DFT results

When SnGe2O6 (P-31m) is calculated with DFT-r2SCAN, the elastic constant C33 is 333.1 GPa, the elastic constant C44 is 140.5 GPa, the Poisson's ratio (Hill average) is 0.266, the longitudinal speed of sound in a polycrystal is 7.853 km/s, the transverse speed of sound in a polycrystal is 4.437 km/s and the elastic Debye temperature is 678.4 K.

When hexagonal diamond Si (P63/mmc) (+2.25% shear strain between [0001] and [1-100]) is calculated with DFT (LDA), the energy relative to the unstrained cell is 1.514 meV/atom and the shear stress is 1.099 GPa.

We ran DFT-r2SCAN on GaIn5N2As4 (Cm) (-1% biaxial strain in the (010) plane) and found that its energy relative to the unstrained cell is 1.733 meV/atom and its mean in-plane stress, positive in tension is -1.208 GPa.

When CrLi2NaF6 (R-3) (on the lattice of NaLi2MoF6) is calculated with DFT-r2SCAN, the net magnetic moment is 0.3 μB/atom.

When Cu5CoAl4 (P4/mmm) is calculated with BEEF-vdW, the net magnetic moment is 0.1 μB/atom.

When BaMoAsO6 (P-31m) is calculated with DFT-PBEsol, the density of states within about 0.4 eV of the Fermi level is 0.269 states/eV per atom, the spin polarisation near the Fermi level is 53.72 %, the largest spin moment on one atom is 0.807 μB and the energy relative to the P312 order is 42.96 meV/atom.

When C23H11F5O2S2 (P-1) (at 2 GPa) is calculated with HSE06+D3(BJ) (remark: doubtful: the cell isn't fully relaxed; without LO-TO splitting), the highest zone-center phonon frequency is 3315 cm-1.

We ran HSEsol on LaSb2 (P4/nmm) and found that its volume is 29 Å³/atom.

We ran DFT-HSE06 on PuNa2Cl6 (C2/m) and found that its largest spin moment on one atom is 3.908 μB.

When yttrium gallium garnet (Ga5Y3O12) is calculated with DFT-r2SCAN (remark: without LO-TO splitting), the highest zone-center phonon frequency is 750 cm-1.

We ran r2SCAN+D3(BJ) on SnHf2SSe5 (P3m1) and found that its hole mass (harmonic mean over directions) is 0.307 m_e.

We ran SOGGA11 on NiPtCo2 (P4/mmm) and found that its formation energy is -0.1 eV/atom.

We ran DD-r2SCANH on GeIBr2 (C2/m) (at 1 GPa) and found that its calculated smallest direct gap is 4.229 eV.

We ran SevenNet-l3i5+D3(BJ) (machine-learned potential) on Al2SrO4 (Ama2) and found that its lowest optical phonon at the zone centre (negative if imaginary) is -26.02 cm⁻¹.

We ran DFT-r2SCAN on Mn6NO (R-3) (remark: not the ground state; doubtful) and found that its volume is 9 Å³/atom.

When Cd2SeTe (P4/nmm) is calculated with r2SCAN+rVV10, the density is 7.045 g/cm³, the mean distance to the nearest neighbour is 2.823 Å, the lattice constant a is 4.153 Å, the lattice constant c is 11.79 Å and the mean distance from the Cd site to its 3 nearest neighbours is 2.890 Å.

When Pb6SSeTe4 (Cm) is calculated with AM05 (remark: doubtful: it includes the strain energy of another functional's geometry), the formation energy is -0.4 eV/atom.

We ran DFT-PBEsol on Zn2TlNaP2 (P-3m1) and found that its formation energy is -0.2 eV/atom.

When RbF (R3m) is calculated with HISS (remark: doubtful), the hole mass (harmonic mean over directions) is 3.514 m_e.

We ran r2SCAN+D3(BJ) on alpha-N (Pa-3) (started as Pa-3) and found that its energy relative to the R-3c structure is -1.72 meV/atom.

When Rb4ZnCdGeSn (Cm) (Cm order with 100% unlike pairs) is calculated with DFT-r2SCAN, the lattice constant a is 8.305 Å, the lattice constant b is 11.21 Å, the lattice constant c is 6.617 Å, the density is 3.834 g/cm³ and the mean distance to the nearest neighbour is 3.120 Å.

When SnTi4Se10 (P-3m1) is calculated with rev-vdW-DF2, the calculated band gap is 0.0 eV.

When LiRbGeF6 (P312) (+1% biaxial strain in the (11-20) plane) is calculated with DFT-r2SCAN, the onset of strong absorption (10 per μm) is 8.004 eV, the reflectance at 589 nm is 2.540 %, the refractive index at 589 nm is 1.379, the extinction coefficient at 589 nm is 0.000, the refractive index at 193 nm is 1.470 and the extinction coefficient at 193 nm is 0.000.

When NiPtFeMn (Imm2) is calculated with DFT-HSE06 (remark: doubtful: it relaxed to a cell whose proportions differ from the given one's by over 8%), the net magnetic moment is 0.0 μB/atom.

We ran r2SCAN+D3(BJ) on PtZrS3Se (Cm) and found that its mean electron effective mass is 0.61 m_e.

Experiment gives unstrained Fe0.5Ni0.5 (alloy, Fm-3m) a saturation moment per atom of 1.65 μB (magnetisation). We ran DFT-r2SCAN on L10 FeNi (P4/mmm) (-1.5% uniaxial strain along [100]) (remark: not the ground state) and found that its net magnetic moment is 0.1 μB/atom.

In the lab, Sr3Fe3Si2NbO14 (P321) shows an ordered moment of 3.87 μB (for Fe, 1.8 K, neutron powder diffraction). We ran PBEsol+SOC on Sr3Fe3Si2NbO14 (P321) (spins parallel) (remark: doubtful: differences from other cells or methods may come from unequal k-meshes, smearings or other settings) and found that its largest spin moment on one atom is 3.913 μB.

We ran DFT-PBEsol on ZnCd2MgTe4 (R3m) (-1.5% biaxial strain in the (0001) plane) and found that its hole mass (harmonic mean over directions) is 0.239 m_e, its energy relative to the unstrained cell is 3.642 meV/atom and its mean in-plane stress, positive in tension is -1.129 GPa.

When Cu7W (Fm-3m) is calculated with BEEF-vdW, the volume is 13 Å³/atom.

We ran DFT-PBEsol on ZnSc2GdN (P4/mmm) and found that its volume is 18 Å³/atom.

When CrCu2Se4 (Aem2) is calculated with rev-vdW-DF2, the density of states within about 0.4 eV of the Fermi level is 0.589 states/eV per atom, the spin polarisation near the Fermi level is 24.05 %, the largest spin moment on one atom is 1.205 μB and the energy relative to the I-42m order is 135.1 meV/atom.

When Be2SnGeSb4 (I-4) is calculated with DFT-r2SCAN (remark: doubtful: the gap is so narrow that the bands may be inverted), the mean electron effective mass is 0.26 m_e.